First-principles data

compound & space group & case & method & mean atomic volume [Å3/atom] & experimental value \\
\hline
GaIn2AsSb2 & Pmn2_1 & uniaxial strain ∥ [100]: +1.2% & PBEsol & 30.5 & - \\
Al4AuMn & I422 & uniaxial strain ∥ [001]: +0.75% & MACE-MPA-0 (machine-learned potential) & 16.2 & - \\
Al3CuNiRu & Amm2 & - & r2SCAN & 12.6 & - \\
berlinite (AlPO4) & P3121 & - & SevenNet-0 (machine-learned potential) & 13.8 & volume = 12.88 Å³/atom (298 K, diffraction) \\
GaAlAsP & Pmm2 & ε_biax = -1.2% in the (010) plane & PBE & 21.8 & - \\
CuAu-I ordered InGaAs2 & P-4m2 & +0.8% biaxial strain in the (001) plane & CHGNet 0.3.0 (machine-learned potential) & 26.7 & - \\
NiFe2MnGe2 & P3m1 & - & MACE-MPA-0 (machine-learned potential) & 12.3 & - \\
zinc-blende ZnS & F-43m & +0.8% uniaxial strain along [001] & PET-OMAD-S (machine-learned potential) & 19.3 & unstrained ZnS (F-43m): volume = 19.78 Å³/atom (diffraction) \\